Computed values

Calculations on SiO2 (P6222) with evGW0@r2SCAN yield a computed smallest direct gap of 9.504 eV. When SiO2 (P42/mnm) is measured, the optical gap is 8.75 eV (single crystal, 290 K, optical absorption threshold). Calculations on Lu2HfN2S2 (I4/mmm) (on the lattice of Ce2HfN2S2) with HSE06 yield a computed smallest direct gap of 1.963 eV. With HSE06, we obtain for rhombohedral WSc6O12 (R-3, rhombohedral) (+2% [1-100] uniaxial strain) a computed smallest direct gap of 4.822 eV, an energy relative to the unstrained cell of 2.915 meV/atom and a uniaxial stress, positive in tension of 3.694 GPa. Calculations on monoclinic Cd2K2STeSe (Cm, monoclinic) (biaxially strained by +0.75% in the (001) plane) with r2SCAN yield a computed smallest direct gap of 1.796 eV. With HSE06, we obtain for orthorhombic Pd2CaSrO6 (Amm2, orthorhombic) (-0.8% [010] uniaxial strain) a computed smallest direct gap of 2.218 eV. With DSH, we obtain for Bi2Te3O10 (C2/c) (-2.25% biaxial strain in the (001) plane) a computed smallest direct gap of 4.912 eV. With DSH, we obtain for monoclinic C10H8As3O6Nb (C2, monoclinic) a computed smallest direct gap of 3.774 eV. Calculations on monoclinic ordered In0.625Ga0.375N (C2/m, monoclinic) with HSE12 yield a computed smallest direct gap of 1.821 eV.